Relaxed structures from a DFT study of Gd on Si's site in Si3N4 (P31c)

They can include metastable forms and reference structures, such as a clean host or a free molecule. Learned potentials proposed many of the starting structures, and made any amorphous part.

A periodic cell (GdN48Si35, charge -2, atomic moments summing to 0.6 μB), relaxed in r2SCAN with forces of up to 0.38 eV/Å left:
84
Lattice="3.8763 -6.7139 5.6197 -7.7525 0 5.6197 -3.8763 -6.7139 -5.6197" pbc="T T T"
N -3.711 -6.885 -3.996
Si -5.456 -7.013 -3.942
Si -3.48 -5.206 -3.888
N -2.612 -8.928 -2.551
N -2.584 -4.574 -2.581
N -6.423 -6.812 -2.477
N -5.022 -9.327 -1.298
N -1.034 -6.359 -1.26
N -1.147 -2.626 -1.261
Si -3.589 -8.346 -1.193
N -3.906 -6.625 -1.239
N -8.81 -6.372 -1.226
Si -5.541 -6.076 -1.167
N -5.637 -4.345 -1.207
Si -2.562 -5.542 -1.138
Si -6.14 -9.581 -0.001
Si -7.944 -7.248 0.002
Si -0.212 -7.207 0.021
Si -5.25 -3.229 0.017
Si -2.301 -2.821 0.047
Gd -1.409 -10.239 0.112
N -2.847 -8.61 0.249
N -2.669 -4.529 0.243
N -6.322 -6.692 0.251
N -1.085 -6.983 1.524
N -5.033 -4.039 1.54
N -1.68 -2.221 1.543
N -5.585 -9.005 1.558
N -8.718 -7.075 1.562
Si -10.206 -7.969 1.659
Si -2.622 -7.792 1.674
Si -5.51 -7.264 1.669
N -3.919 -6.626 1.719
Si -3.573 -4.96 1.663
N -1.265 -11.714 1.862
N -0.04 -4.5 2.43
N -3.861 -11.181 2.5
N -7.734 -4.483 2.495
Si 1.554 -3.9 2.698
Si -2.233 -10.519 2.787
Si -5.196 -10.149 2.823
Si -7.963 -6.17 2.837
Si -0.255 -6.191 2.802
Si -6.174 -3.81 2.793
Si -9.07 -3.426 2.813
Si -1.358 -3.394 2.773
Si -4.107 -12.861 2.853
N -6.497 -11.308 3.039
N 1.298 -6.941 3.002
N -2.643 -4.553 3.046
N -6.543 -2.134 3.037
N -2.736 -8.779 3.078
N -6.33 -6.692 3.072
N 2.264 -4.711 3.95
Si 2.217 -6.318 4.325
N -5.522 -4.382 4.293
N -5.001 -9.369 4.371
N -1.041 -6.379 4.357
Si -6.491 -12.304 4.468
Si -3.578 -8.388 4.492
N -3.887 -6.677 4.519
Si -5.504 -6.101 4.476
Si -2.564 -5.559 4.46
Si -7.412 -1.74 4.485
N -0.017 -8.926 5.323
N -7.582 -8.783 5.253
N -3.827 -2.209 5.265
Si -5.15 -3.268 5.549
Si -6.166 -9.583 5.624
Si -0.232 -7.243 5.638
N 1.413 -6.745 5.788
N -6.446 -2.177 5.822
N -6.654 -11.27 5.861
N -2.638 -8.777 5.876
N -6.33 -6.591 5.893
N -2.649 -4.553 5.851
N -5.478 -9.04 7.128
N -5.01 -4.064 7.061
Si -5.524 -7.305 7.24
N -1.046 -6.982 7.173
Si -2.571 -7.801 7.293
N -3.899 -6.687 7.309
Si -3.568 -4.984 7.278
N -3.871 -6.784 10.082

A periodic cell (GdN48Si35, charge -5), relaxed in r2SCAN with forces of up to 0.23 eV/Å left:
84
Lattice="3.8763 -6.7139 5.6197 -7.7525 0 5.6197 -3.8763 -6.7139 -5.6197" pbc="T T T"
Si -5.449 -6.935 -3.98
N -3.695 -6.909 -4.002
Si -3.504 -5.227 -3.897
N -2.601 -8.926 -2.553
N -2.601 -4.636 -2.566
N -6.432 -6.812 -2.495
N -5.027 -9.306 -1.314
N -3.94 -6.627 -1.253
N -1.076 -6.396 -1.267
Si -3.591 -8.34 -1.188
N -8.804 -6.35 -1.244
Si -5.559 -6.03 -1.207
N -5.666 -4.307 -1.245
N -1.133 -2.654 -1.224
Si -2.589 -5.574 -1.127
Si -6.131 -9.556 0.001
Si -7.933 -7.221 -0.015
Si -5.308 -3.2 -0.008
Si -0.221 -7.16 0.053
Si -2.316 -2.81 0.055
Gd -1.363 -10.18 0.18
N -2.866 -8.594 0.246
N -6.316 -6.667 0.238
N -2.68 -4.526 0.23
N -1.119 -6.985 1.548
N -5.044 -4.031 1.517
N -1.686 -2.202 1.535
N -5.604 -8.99 1.566
N -8.703 -7.07 1.555
Si -10.191 -7.972 1.659
Si -5.487 -7.247 1.67
N -3.908 -6.623 1.69
Si -3.576 -4.97 1.653
N -1.282 -11.767 1.835
Si -2.62 -7.921 1.779
N -3.83 -11.181 2.393
N -0.028 -4.48 2.418
N -7.738 -4.494 2.536
Si -2.247 -10.323 2.749
Si 1.571 -3.908 2.709
Si -1.343 -3.373 2.748
Si -4.092 -12.826 2.821
Si -5.148 -10.175 2.817
Si -0.181 -6.209 2.753
Si -6.178 -3.784 2.778
N 1.379 -6.935 2.86
Si -7.962 -6.183 2.859
Si -9.107 -3.476 2.872
N -6.489 -11.33 2.989
N -2.629 -4.504 3.01
N -6.534 -2.114 3.042
N -6.324 -6.686 3.076
N -3.074 -8.7 3.243
N 2.23 -4.685 4.002
Si 2.219 -6.327 4.223
N -1.006 -6.35 4.322
N -5.527 -4.319 4.268
Si -6.495 -12.27 4.449
N -5 -9.716 4.427
Si -2.537 -5.515 4.417
N -3.889 -6.503 4.486
Si -5.521 -6.048 4.499
Si -7.416 -1.729 4.478
Si -3.961 -8.301 4.77
N -0.036 -8.93 5.306
N -7.539 -8.727 5.285
N -3.821 -2.184 5.257
Si -5.144 -3.251 5.539
Si -0.225 -7.236 5.6
Si -6.137 -9.575 5.659
N 1.43 -6.783 5.717
N -2.608 -4.519 5.832
N -6.434 -2.159 5.815
N -6.707 -11.283 5.865
N -2.665 -8.764 5.911
N -6.471 -6.333 5.903
Si -5.413 -7.428 6.877
N -4.983 -4.034 7.059
N -5.583 -9.157 7.242
N -1.013 -6.985 7.156
Si -3.549 -4.992 7.238
Si -2.549 -7.78 7.291
N -3.856 -6.669 7.298
N -3.865 -6.777 10.06

A periodic cell (GdN48Si35, charge -4, atomic moments summing to 0.4 μB), relaxed in r2SCAN with forces of up to 0.27 eV/Å left:
84
Lattice="3.8763 -6.7139 5.6197 -7.7525 0 5.6197 -3.8763 -6.7139 -5.6197" pbc="T T T"
Si -5.447 -6.949 -3.967
N -3.689 -6.913 -4.006
Si -3.505 -5.232 -3.898
N -2.6 -8.93 -2.552
N -2.599 -4.612 -2.582
N -6.437 -6.819 -2.489
N -5.025 -9.313 -1.314
N -3.931 -6.623 -1.259
N -1.06 -6.374 -1.267
Si -3.592 -8.337 -1.195
N -8.809 -6.35 -1.239
Si -5.555 -6.034 -1.207
N -5.646 -4.311 -1.247
N -1.145 -2.641 -1.25
Si -2.585 -5.558 -1.139
Si -6.133 -9.561 -0.004
Si -7.931 -7.226 -0.017
Si -0.235 -7.184 0.041
Si -5.285 -3.212 -0.006
Si -2.312 -2.81 0.049
Gd -1.399 -10.201 0.165
N -2.863 -8.59 0.24
N -6.315 -6.669 0.236
N -2.679 -4.524 0.228
N -1.111 -6.978 1.542
N -5.04 -4.034 1.521
N -1.683 -2.208 1.533
N -5.598 -8.989 1.557
N -8.702 -7.075 1.552
Si -10.188 -7.978 1.658
Si -2.615 -7.891 1.748
Si -5.492 -7.245 1.663
N -3.908 -6.625 1.7
Si -3.574 -4.969 1.651
N -1.287 -11.794 1.83
N -3.83 -11.161 2.444
N -0.032 -4.487 2.418
N -7.742 -4.484 2.509
Si -2.193 -10.349 2.73
Si 1.566 -3.907 2.707
Si -4.093 -12.821 2.831
Si -5.162 -10.155 2.814
Si -7.965 -6.174 2.845
Si -0.219 -6.198 2.773
Si -6.18 -3.79 2.774
Si -9.102 -3.453 2.836
Si -1.35 -3.378 2.75
N 1.345 -6.937 2.917
N -6.488 -11.316 3.006
N -2.635 -4.52 3.02
N -6.538 -2.118 3.04
N -6.329 -6.679 3.069
N -2.965 -8.701 3.211
N 2.242 -4.699 3.981
N -1.024 -6.357 4.336
Si 2.216 -6.321 4.27
N -5.538 -4.335 4.274
Si -6.498 -12.287 4.449
N -5.047 -9.528 4.395
Si -2.554 -5.527 4.431
N -3.906 -6.553 4.51
Si -5.526 -6.052 4.484
Si -7.417 -1.736 4.48
Si -3.806 -8.322 4.668
N -0.031 -8.926 5.313
N -7.583 -8.755 5.278
N -3.823 -2.191 5.255
Si -5.144 -3.255 5.54
Si -6.188 -9.595 5.644
Si -0.233 -7.238 5.615
N 1.418 -6.776 5.737
N -2.625 -4.527 5.837
N -6.438 -2.17 5.814
N -6.691 -11.285 5.858
N -2.651 -8.769 5.907
N -6.417 -6.451 5.895
Si -5.475 -7.354 7.077
N -4.994 -4.045 7.056
N -5.545 -9.106 7.177
N -1.029 -6.971 7.162
Si -2.557 -7.782 7.295
N -3.874 -6.67 7.312
Si -3.554 -4.983 7.254
N -3.87 -6.783 10.068

A periodic cell (GdN48Si35, charge -2, atomic moments summing to 0.4 μB), relaxed in r2SCAN with forces of up to 0.33 eV/Å left:
84
Lattice="3.8763 -6.7139 5.6197 -7.7525 0 5.6197 -3.8763 -6.7139 -5.6197" pbc="T T T"
N -3.844 -6.781 -3.961
N -2.666 -8.913 -2.561
N -2.544 -4.617 -2.584
N -6.346 -6.707 -2.546
N -5.071 -9.329 -1.328
N -1.02 -6.363 -1.259
N -1.148 -2.626 -1.282
Si -3.635 -8.367 -1.168
N -3.896 -6.648 -1.219
N -8.773 -6.365 -1.227
Si -5.534 -6.125 -1.088
Si -2.549 -5.572 -1.146
N -5.687 -4.401 -1.118
Gd -1.365 -10.135 -0.083
Si -6.217 -9.604 -0.045
Si -7.925 -7.247 0.03
Si -0.161 -7.187 0.001
Si -5.274 -3.206 0.028
Si -2.317 -2.86 -0.014
N -2.666 -4.534 0.212
N -2.932 -8.689 0.293
N -6.278 -6.789 0.311
N -5.715 -9.105 1.517
N -1.06 -7.021 1.494
N -5.015 -4.001 1.547
N -1.69 -2.299 1.516
N -8.765 -7.047 1.559
Si -3.574 -4.949 1.636
Si 0.329 -11.794 1.736
Si -10.286 -7.887 1.664
Si -2.623 -7.791 1.665
N -3.872 -6.601 1.663
Si -1.63 -0.556 1.665
Si -5.407 -7.413 1.826
N -1.125 -11.033 1.882
N -0.047 -4.525 2.398
N -3.86 -11.169 2.496
N -7.726 -4.471 2.468
Si 1.533 -3.897 2.652
Si -4.098 -12.846 2.84
Si -5.226 -10.146 2.804
Si -7.963 -6.155 2.827
Si -0.247 -6.226 2.788
Si -6.171 -3.803 2.786
Si -1.357 -3.451 2.776
Si -9.067 -3.438 2.795
Si -2.294 -10.538 2.937
N -6.495 -11.341 3.022
N 1.299 -6.975 3.021
N -2.647 -4.569 3.028
N -6.548 -2.123 3.015
N -2.522 -8.826 3.066
N -6.348 -6.675 3.087
N 2.247 -4.734 3.889
Si -3.614 -8.386 4.344
N -1.033 -6.376 4.345
Si 2.225 -6.322 4.328
N -5.555 -4.365 4.301
N -4.954 -9.482 4.388
Si -2.574 -5.577 4.44
Si -6.47 -12.312 4.46
N -3.888 -6.677 4.488
Si -5.506 -6.09 4.471
Si -7.419 -1.732 4.458
N -7.498 -8.739 5.174
N -3.884 -2.197 5.205
N -0.015 -8.922 5.311
Si -5.199 -3.236 5.544
Si -6.135 -9.609 5.613
Si -0.236 -7.236 5.63
N -6.678 -11.279 5.841
N -2.655 -8.741 5.809
N 1.429 -6.725 5.828
N -2.685 -4.575 5.816
N -6.502 -2.14 5.843
N -6.312 -6.549 5.919
N -5.014 -4.031 7.046
N -5.491 -9.046 7.124
Si -5.52 -7.314 7.244
N -1.037 -6.987 7.171
Si -2.585 -7.8 7.25
N -3.907 -6.685 7.299
Si -3.582 -4.98 7.261
N -3.866 -6.781 10.083

A periodic cell (GdN48Si35, charge -3), relaxed in r2SCAN with forces of up to 0.13 eV/Å left:
84
Lattice="3.8763 -6.7139 5.6197 -7.7525 0 5.6197 -3.8763 -6.7139 -5.6197" pbc="T T T"
N -3.735 -6.748 -3.976
Si -5.099 -7.587 -3.235
N -2.555 -8.944 -2.627
N -2.533 -4.57 -2.597
N -6.332 -6.617 -2.486
Si -3.824 -8.28 -1.43
N -8.779 -6.365 -1.276
N -1.023 -6.336 -1.28
N -1.125 -2.62 -1.261
N -3.913 -6.444 -1.12
Si -5.532 -5.971 -1.078
Si -2.535 -5.492 -1.139
N -5.75 -4.273 -1.122
Gd -1.6 -10.19 -0.121
Si -6.143 -9.685 0.007
Si -7.935 -7.247 -0.035
Si -0.227 -7.237 -0.026
Si -5.227 -3.155 0.039
Si -2.287 -2.802 0.05
N -2.963 -8.53 0.089
N -6.331 -6.689 0.258
N -2.632 -4.494 0.253
Si -2.677 -7.777 1.534
N -8.703 -7.038 1.518
N -1.103 -7.027 1.477
N -5.01 -4.005 1.532
N -5.627 -9.024 1.552
Si -10.206 -7.881 1.638
Si -3.578 -4.97 1.633
N -1.693 -2.361 1.609
Si 0.322 -11.759 1.716
Si -5.535 -7.283 1.662
N -3.956 -6.627 1.713
N -1.09 -10.905 1.883
N -0.02 -4.585 2.38
N -3.87 -11.151 2.473
N -7.718 -4.459 2.461
Si 1.558 -3.911 2.603
Si -4.061 -12.841 2.798
Si -5.235 -10.155 2.808
Si -0.255 -6.271 2.779
Si -7.974 -6.14 2.811
Si -6.168 -3.793 2.768
Si -1.344 -3.569 2.822
Si -9.061 -3.412 2.793
Si -2.313 -10.489 2.901
N -6.503 -11.32 3.011
N -2.717 -8.79 2.979
N 1.298 -6.992 2.978
N -2.668 -4.644 3.033
N -6.533 -2.119 3.004
N -6.35 -6.689 3.053
N 2.372 -4.743 3.78
N -5.005 -9.375 4.346
N -1.075 -6.432 4.318
Si 2.21 -6.313 4.317
N -5.537 -4.377 4.266
Si -6.483 -12.311 4.446
Si -3.575 -8.398 4.434
N -1.088 -2.959 4.423
N -3.916 -6.712 4.479
Si -5.523 -6.106 4.455
Si -2.581 -5.614 4.458
Si -7.404 -1.712 4.454
N -7.639 -8.819 5.193
N -3.796 -2.214 5.222
N 0.017 -8.882 5.335
Si -5.151 -3.239 5.499
Si -6.213 -9.595 5.587
Si -0.145 -7.162 5.622
N -6.652 -11.277 5.819
N -2.632 -8.732 5.839
N 1.405 -6.573 5.751
N -6.423 -2.108 5.788
N -6.346 -6.618 5.862
N -2.703 -4.627 5.86
N -5.029 -4.07 6.968
N -5.494 -9.057 7.086
Si -5.539 -7.329 7.212
N -1.021 -6.971 7.156
Si -2.56 -7.769 7.266
N -3.921 -6.706 7.29
Si -3.627 -5.005 7.285
N -3.858 -6.778 10.052

A periodic cell (GdN48Si35, charge -4, atomic moments summing to 0.5 μB), relaxed in r2SCAN with forces of up to 0.35 eV/Å left:
84
Lattice="3.8763 -6.7139 5.6197 -7.7525 0 5.6197 -3.8763 -6.7139 -5.6197" pbc="T T T"
N -3.875 -6.775 -3.962
N -2.675 -8.879 -2.605
N -6.349 -6.722 -2.591
N -2.545 -4.678 -2.598
N -5.063 -9.366 -1.263
N -1.145 -2.682 -1.278
Si -3.599 -8.427 -1.162
N -3.905 -6.678 -1.201
N -8.744 -6.375 -1.242
N -1.021 -6.37 -1.231
Si -5.534 -6.144 -1.161
Si -2.563 -5.571 -1.123
N -5.761 -4.437 -1.146
Gd -1.406 -10.281 -0.255
Si -6.199 -9.655 0.027
Si -7.952 -7.26 0.005
Si -0.182 -7.24 0.029
Si -5.324 -3.315 0.047
Si -2.344 -2.716 0.022
N -2.692 -4.533 0.235
N -2.839 -8.674 0.277
N -6.316 -6.753 0.252
N -8.764 -7.048 1.544
N -5.61 -9.033 1.571
Si -10.305 -7.875 1.623
N -1.036 -7.043 1.559
N -5.039 -4.088 1.558
N -1.66 -2.423 1.627
Si 0.29 -11.776 1.698
Si -2.587 -7.813 1.655
Si -5.506 -7.297 1.683
N -3.905 -6.668 1.724
Si -3.555 -4.99 1.664
Si -1.619 -0.693 1.689
N -1.044 -10.831 1.885
N -3.804 -11.182 2.444
N -0.024 -4.575 2.468
N -7.748 -4.5 2.454
Si 1.568 -3.902 2.701
Si -4.115 -12.851 2.805
Si -5.17 -10.191 2.797
Si -7.992 -6.176 2.843
Si -6.203 -3.83 2.778
Si -9.099 -3.466 2.808
Si -2.276 -10.513 2.898
Si -0.209 -6.249 2.873
Si -1.332 -3.54 2.864
N -6.322 -11.419 2.992
N -6.551 -2.153 3.014
N -2.676 -8.819 3.07
N 1.341 -6.911 3.107
N -6.341 -6.695 3.067
N -2.649 -4.639 3.084
N -5.563 -4.388 4.265
N -4.965 -9.417 4.355
N -1.063 -6.443 4.4
Si -7.461 -1.711 4.432
Si -6.458 -12.335 4.456
Si -3.574 -8.413 4.48
N -3.905 -6.721 4.506
Si -5.519 -6.11 4.501
Si 2.232 -6.073 4.508
Si -2.586 -5.589 4.554
N -7.535 -8.766 5.135
N -3.845 -2.2 5.22
N -0.132 -9.057 5.255
Si -5.216 -3.207 5.47
Si -6.176 -9.594 5.6
Si -0.247 -7.375 5.622
N -6.636 -11.285 5.829
N 1.471 -7.326 5.79
N -6.491 -2.086 5.779
N -2.679 -8.821 5.887
N -6.326 -6.594 5.931
N -2.729 -4.584 5.915
N -5.128 -3.982 6.91
N -5.541 -9.059 7.141
N -1.027 -7.05 7.167
Si -2.604 -7.793 7.284
Si -5.54 -7.311 7.321
N -3.924 -6.711 7.307
Si -3.832 -4.944 7.56
N -4.885 -4.761 9.021
N -3.84 -6.781 10.091

A periodic cell (GdN48Si35, charge -3), relaxed in r2SCAN with forces of up to 0.22 eV/Å left:
84
Lattice="3.8763 -6.7139 5.6197 -7.7525 0 5.6197 -3.8763 -6.7139 -5.6197" pbc="T T T"
N -3.862 -6.784 -3.946
N -2.67 -8.927 -2.587
N -6.344 -6.726 -2.583
N -2.562 -4.659 -2.586
N -1.143 -2.68 -1.271
N -5.031 -9.376 -1.244
Si -3.611 -8.376 -1.162
N -3.906 -6.659 -1.2
N -8.75 -6.374 -1.24
N -1.026 -6.378 -1.232
Si -5.541 -6.131 -1.155
N -5.753 -4.428 -1.161
Si -2.556 -5.556 -1.115
Gd -1.43 -10.278 -0.282
Si -6.189 -9.654 0.036
Si -7.948 -7.254 0.007
Si -0.186 -7.238 0.036
Si -5.321 -3.312 0.042
Si -2.337 -2.722 0.031
N -2.676 -4.531 0.249
N -2.825 -8.679 0.259
N -6.316 -6.74 0.258
N -5.608 -9.028 1.573
Si -10.295 -7.887 1.636
N -8.76 -7.065 1.553
N -1.044 -7.029 1.561
N -5.04 -4.09 1.551
N -1.639 -2.428 1.635
Si 0.292 -11.777 1.71
Si -2.591 -7.813 1.654
Si -5.508 -7.292 1.687
N -3.903 -6.668 1.721
Si -3.553 -4.988 1.671
Si -1.611 -0.697 1.699
N -1.073 -10.856 1.839
N -3.825 -11.19 2.45
N -7.758 -4.505 2.452
Si 1.584 -3.893 2.521
N 0.008 -4.572 2.558
Si -4.107 -12.863 2.81
Si -5.185 -10.188 2.805
Si -7.988 -6.181 2.847
Si -6.212 -3.831 2.762
Si -9.099 -3.463 2.814
Si -2.288 -10.519 2.884
Si -0.212 -6.27 2.888
Si -1.332 -3.536 2.882
N -6.37 -11.388 3.021
N -6.557 -2.151 3.017
N -2.679 -8.825 3.061
N 1.337 -6.933 3.109
N -6.343 -6.703 3.075
N -2.638 -4.641 3.093
N -5.56 -4.389 4.242
N -4.972 -9.412 4.358
N -1.055 -6.446 4.414
Si -7.467 -1.705 4.435
Si -6.453 -12.333 4.468
Si -3.575 -8.414 4.478
N -3.902 -6.72 4.509
Si -5.517 -6.109 4.499
Si 2.212 -6.104 4.491
Si -2.581 -5.593 4.564
N -7.554 -8.787 5.18
N -3.822 -2.187 5.194
N -0.122 -9.059 5.261
Si -5.196 -3.184 5.405
Si -6.169 -9.599 5.611
Si -0.244 -7.384 5.637
N -6.645 -11.287 5.837
N 1.479 -7.325 5.8
N -6.483 -2.087 5.779
N -2.676 -8.818 5.885
N -6.33 -6.592 5.933
N -2.71 -4.585 5.927
N -5.087 -3.985 6.836
N -5.532 -9.061 7.143
N -1.026 -7.054 7.177
Si -2.605 -7.794 7.284
Si -5.54 -7.318 7.317
N -3.927 -6.706 7.316
Si -3.823 -4.946 7.545
N -4.979 -4.729 9.004
N -3.855 -6.764 10.096

A periodic cell (GdN48Si35, charge -2, atomic moments summing to 0.6 μB), relaxed in r2SCAN with forces of up to 0.50 eV/Å left:
84
Lattice="3.8763 -6.7139 5.6197 -7.7525 0 5.6197 -3.8763 -6.7139 -5.6197" pbc="T T T"
N -3.857 -6.786 -3.95
N -2.677 -8.938 -2.585
N -6.344 -6.734 -2.554
N -2.576 -4.648 -2.571
N -5.048 -9.378 -1.267
N -1.153 -2.68 -1.256
Si -3.621 -8.397 -1.164
N -3.906 -6.681 -1.197
N -8.761 -6.377 -1.235
N -1.026 -6.394 -1.242
N -5.677 -4.407 -1.163
Si -5.533 -6.126 -1.14
Si -2.559 -5.599 -1.133
Gd -1.396 -10.282 -0.291
Si -6.192 -9.648 0.03
Si -7.95 -7.254 0.011
Si -0.185 -7.231 0.034
Si -5.262 -3.275 0.042
Si -2.315 -2.9 0.025
N -2.836 -8.706 0.259
N -6.323 -6.726 0.267
N -2.675 -4.597 0.257
N -1.06 -7.037 1.545
N -5.032 -4.085 1.549
N -5.608 -9.035 1.568
Si -10.295 -7.893 1.641
N -8.762 -7.071 1.557
N -1.674 -2.373 1.568
Si 0.302 -11.783 1.714
Si -2.601 -7.832 1.654
Si -5.518 -7.303 1.688
N -3.912 -6.689 1.721
Si -3.575 -5.015 1.688
Si -1.631 -0.624 1.674
N -1.107 -10.926 1.816
N -3.839 -11.194 2.482
N -0.026 -4.564 2.513
N -7.756 -4.511 2.465
Si 1.551 -3.895 2.517
Si -4.098 -12.869 2.827
Si -5.197 -10.187 2.811
Si -7.98 -6.191 2.842
Si -6.206 -3.836 2.766
Si -9.096 -3.469 2.814
Si -1.359 -3.502 2.842
Si -2.29 -10.534 2.889
Si -0.243 -6.267 2.865
N -6.418 -11.36 3.038
N -6.565 -2.158 3.02
N -2.662 -8.837 3.061
N 1.309 -6.958 3.101
N -6.341 -6.711 3.08
N -2.651 -4.624 3.082
N -5.555 -4.392 4.254
N -4.964 -9.406 4.36
N -1.054 -6.429 4.406
Si 2.259 -6.179 4.402
Si -7.454 -1.731 4.449
Si -6.449 -12.329 4.472
Si -3.557 -8.416 4.477
N -3.897 -6.723 4.507
Si -5.512 -6.113 4.496
Si -2.583 -5.591 4.546
N -7.54 -8.784 5.193
N -3.826 -2.188 5.195
N -0.026 -9 5.324
Si -5.186 -3.195 5.425
Si -6.149 -9.604 5.614
Si -0.226 -7.313 5.661
N -6.64 -11.287 5.842
N -6.485 -2.109 5.794
N -2.636 -8.804 5.874
N 1.428 -6.904 5.854
N -6.33 -6.589 5.934
N -2.714 -4.589 5.919
N -5.065 -3.978 6.877
N -5.521 -9.064 7.147
N -1.034 -7.039 7.194
Si -2.596 -7.799 7.288
Si -5.542 -7.326 7.303
N -3.928 -6.713 7.318
Si -3.78 -4.96 7.484
N -5.074 -4.779 9.037
N -3.847 -6.783 10.095

A periodic cell (GdN48Si35, charge -5), relaxed in r2SCAN with forces of up to 0.14 eV/Å left:
84
Lattice="3.8763 -6.7139 5.6197 -7.7525 0 5.6197 -3.8763 -6.7139 -5.6197" pbc="T T T"
N -3.77 -6.781 -3.894
Si -5.063 -7.638 -3.065
N -2.53 -9.035 -2.741
N -2.575 -4.558 -2.593
N -6.337 -6.582 -2.475
N -8.796 -6.36 -1.302
N -1.051 -6.365 -1.29
N -1.108 -2.628 -1.244
N -3.993 -6.348 -1.075
Si -2.562 -5.504 -1.145
Si -4.242 -8.228 -1.015
Si -5.598 -5.91 -1.027
Gd -2.151 -10.402 -0.139
Si -5.934 -9.496 -0.062
Si -0.299 -7.363 -0.055
Si -7.959 -7.207 -0.025
Si -5.189 -3.112 0.037
N -2.914 -8.417 0.108
Si -2.229 -2.811 0.103
N -2.606 -4.488 0.255
N -6.468 -6.448 0.352
N -1.089 -7.062 1.487
N -8.747 -7.022 1.516
N -4.992 -3.975 1.524
N -5.662 -9.018 1.642
Si -2.671 -7.741 1.579
Si -5.552 -7.275 1.588
Si -3.557 -4.95 1.638
Si 0.273 -11.772 1.706
Si -10.218 -7.927 1.66
N -3.97 -6.596 1.73
N -1.613 -2.374 1.667
N -1.13 -10.873 1.813
N 0.075 -4.68 2.238
N -3.867 -11.116 2.471
N -7.734 -4.459 2.487
Si 1.632 -3.926 2.522
Si -0.22 -6.308 2.745
Si -4.062 -12.818 2.797
Si -7.982 -6.158 2.804
Si -6.173 -3.801 2.753
Si -1.16 -3.646 2.838
Si -9.085 -3.422 2.802
Si -2.3 -10.449 2.895
Si -5.259 -10.138 2.851
N -6.492 -11.343 3.003
N -2.737 -8.766 3.003
N 1.334 -7.025 2.961
N -6.355 -6.689 3.037
N -2.598 -4.629 3
N -6.533 -2.12 2.976
N 2.449 -4.732 3.731
N -5.514 -4.373 4.24
N -1.081 -6.473 4.273
Si 2.237 -6.292 4.256
Si -6.495 -12.318 4.443
N -5.033 -9.373 4.398
Si -5.532 -6.116 4.436
Si -7.378 -1.726 4.444
N -1.859 -10.914 4.482
Si -3.6 -8.378 4.453
N -3.904 -6.679 4.484
Si -2.545 -5.559 4.455
N -0.762 -3.382 4.481
N -7.799 -8.976 5.243
N -3.727 -2.161 5.184
N 0.083 -8.842 5.385
Si -5.062 -3.216 5.455
Si -6.309 -9.635 5.603
Si -0.133 -7.112 5.598
N 1.355 -6.38 5.675
N -6.357 -2.085 5.736
N -6.614 -11.343 5.849
N -2.605 -8.704 5.831
N -6.371 -6.725 5.804
N -2.64 -4.559 5.835
N -4.981 -4.12 6.88
N -5.516 -9.082 7.087
N -1.008 -6.944 7.141
Si -5.529 -7.354 7.172
Si -3.565 -4.991 7.219
Si -2.545 -7.753 7.257
N -3.908 -6.704 7.268
N -3.859 -6.799 10.056

A periodic cell (GdN48Si35, charge -5), relaxed in r2SCAN with forces of up to 0.16 eV/Å left:
84
Lattice="3.8763 -6.7139 5.6197 -7.7525 0 5.6197 -3.8763 -6.7139 -5.6197" pbc="T T T"
N -3.923 -6.746 -3.97
N -2.778 -8.851 -2.592
N -6.43 -6.694 -2.582
N -2.559 -4.685 -2.591
N -5.119 -9.361 -1.271
N -1.172 -2.718 -1.257
Si -3.659 -8.397 -1.16
N -3.957 -6.669 -1.189
N -8.812 -6.405 -1.207
N -1.041 -6.389 -1.218
Si -5.603 -6.145 -1.18
N -5.697 -4.419 -1.166
Si -2.594 -5.598 -1.135
Gd -1.341 -10.236 -0.371
Si -6.245 -9.646 0.032
Si -8.027 -7.269 0.014
Si -0.162 -7.233 0.036
Si -5.295 -3.305 0.044
Si -2.355 -2.84 0.016
N -2.718 -4.575 0.245
N -2.873 -8.701 0.262
N -6.363 -6.767 0.252
Si 0.32 -11.761 1.648
N -5.615 -9.052 1.57
Si -10.375 -7.875 1.642
Si -2.592 -7.831 1.638
N -8.813 -7.072 1.581
N -1.036 -7.055 1.551
N -5.056 -4.098 1.563
N -1.759 -2.354 1.587
Si -5.537 -7.314 1.672
N -3.927 -6.694 1.719
Si -3.594 -5.019 1.675
Si -1.707 -0.599 1.674
N -0.978 -10.761 1.807
N -3.664 -11.134 2.377
N -0.159 -4.53 2.36
N -7.754 -4.518 2.48
Si -5.059 -10.212 2.748
Si -4.298 -12.736 2.804
N -5.906 -11.705 2.767
Si -8.018 -6.196 2.847
Si -0.231 -6.19 2.839
Si 1.447 -3.954 2.837
Si -6.204 -3.847 2.814
Si -9.104 -3.477 2.809
Si -1.419 -3.489 2.826
Si -2.18 -10.488 2.867
N -6.569 -2.185 3.031
N -2.623 -8.8 3.073
N -6.355 -6.703 3.065
N 1.39 -6.74 3.058
N -2.713 -4.619 3.086
N -8 -11.365 3.577
Si -6.631 -12.247 4.343
N -4.942 -9.442 4.325
N -5.577 -4.408 4.316
N -1.059 -6.412 4.38
Si -3.556 -8.431 4.466
N -3.906 -6.741 4.493
Si -5.521 -6.13 4.497
Si 2.295 -6.003 4.5
Si -2.603 -5.593 4.534
Si -7.464 -1.765 4.474
N -0.088 -9.032 5.25
N -7.466 -8.737 5.15
N -3.92 -2.246 5.338
Si -6.13 -9.611 5.609
Si -0.239 -7.339 5.625
Si -5.262 -3.306 5.63
N 1.412 -7.04 5.799
N -6.537 -2.166 5.847
N -6.532 -11.284 5.852
N -2.673 -8.845 5.88
N -6.315 -6.585 5.931
N -2.779 -4.578 5.883
N -1.022 -7.112 7.149
N -5.192 -4.145 7.069
N -5.522 -9.037 7.161
Si -2.586 -7.83 7.292
Si -5.504 -7.276 7.311
N -3.883 -6.726 7.297
Si -3.679 -4.962 7.559
N -3.879 -6.869 10.13
